Computed values

DD-r2SCANH run on ZrSSe (space group P21/m), -0.75% biaxial strain in the (100) plane finished: calculated band gap = 1.4 eV [experimental value: ZrSSe (P-3m1): band gap = 1.46 eV (single crystal, n-type, approximate)]
PBEsol run on Ga2B4As3Sb3 (space group P3m1) finished: calculated band gap = 0.2 eV
HSE06 run on Ga4Al3Sb7 (space group R3m) finished: calculated band gap = 1.1 eV
SOGGA run on V2RhC (space group R3m) finished: calculated band gap = 0.0 eV
ωB97X run on MgCu2SiS4 (space group I-42m), +2.25% biaxial strain in the (001) plane, other dimensions held finished: calculated band gap = 7.5 eV [experimental value: unstrained MgCu2SiS4 (orthorhombic, Pmn21): band gap = 3.2 eV]
HSEsol+SOC run on CsLuRuH6 (space group F-43m) finished: calculated band gap = 2.9 eV
r2SCAN run on In4As3Sb (space group Pmm2) finished: calculated band gap = 0.0 eV
r2SCAN+D3(BJ) run on ICl3 (iodine trichloride) (space group P-1), pressure: 6 GPa finished: calculated band gap = 1.5 eV
HSEsol+SOC run on TiNb2Al2 (space group P4/mbm), in the TiMo2Al2 lattice finished: calculated band gap = 0.0 eV
HISS+SOC run on Ge4PbC3 (space group P3m1) finished: calculated band gap = 0.0 eV
r2SCAN0 run on InGaAlVAs4 (space group Pm), [100] axis strained uniaxially by +0.8% finished: calculated band gap = 2.1 eV
HISS run on Co2Sn2Si (space group P-3m1) finished: calculated band gap = 0.0 eV
SCAN run on CrSb2 (chromium diantimonide) (space group I4/mcm) finished: calculated band gap = 0.0 eV [experimental value: CrSb2 (orthorhombic marcasite, Pnnm): band gap = 0.14 eV (electrical resistivity)]
CAM-B3LYP run on InGaAl2Sb4 (space group I-4) finished: calculated band gap = 3.4 eV
HSE06 run on TaNb2Au6Al3 (space group Cmmm) finished: calculated band gap = 0.0 eV
B3LYP run on 1T-HfS2 (space group P-3m1), at 3 GPa finished: calculated band gap = 2.1 eV [experimental value: HfS2 (1T layered, P-3m1) at ambient pressure: band gap = 2.0 eV]